Computed values

| compound | symmetry | case | method | result | expt. |
|---|---|---|---|---|---|
| NbMn2Ge2 | I4/mmm | - | r2SCAN | net moment 1.1 μB/atom | - |
| Na2Co2O5 | Ccc2 | - | r²SCAN+U | density 2.81 g/cm³ | - |
| K2O2 | Cmce | - | PBEsol | rise of pressure for each kelvin at fixed volume and 300 K by PBEsol 3.02 MPa/K | - |
| LiCuBe4 | F-43m | - | r2SCAN | bulk modulus 105 GPa | - |
| double perovskite Cs2BiInBr6 | Fm-3m | - | HSE06 | calculated band gap 1.0 eV | - |
| Lu2CdS4 | Fd-3m | - | PBE | energy of formation -1.7 eV/atom | - |
| NaCu3ZrS4 | P-43m | - | r2SCAN | energy of formation -0.9 eV/atom | - |
| ZrNbGe | I4/mmm | compare: elements | LDA | calculated band gap in LDA 0.00 eV | - |
| Tl2SbCl5 | C2 | - | HSEsol | calculated least direct gap 3.31 eV; calculated band gap with spin-orbit coupling 3.19 eV; density 3.97 g/cm³; energy above competing phases 32 meV/atom | - |
| NbO-type MoN | - | - | the learned potential PET-MAD, at its own relaxed structure and not DFT's | volume in a learned potential, at its own relaxed structure 11.49 Å³ per atom; formation energy in a learned potential, at its own relaxed structures -0.436 eV per atom; energy above rivals in a learned potential, at its own relaxed structures 93 meV per atom | MoN (P63mc): volume 10.01 Å³/atom (diffraction); MoN (phase not stated): formation enthalpy -70 kJ/mol |
| Li2Si2Se5 | P21 | - | HSE06 | calculated least direct gap 3.25 eV | - |
| KSc2PS2 | R-3m | - | r²SCAN+rVV10 | calculated gap's slope with the logarithm of the volume 2.46 eV; gap's slope with pressure -37.0 meV per GPa; calculated least direct gap's slope with the logarithm of the volume 1.18 eV | - |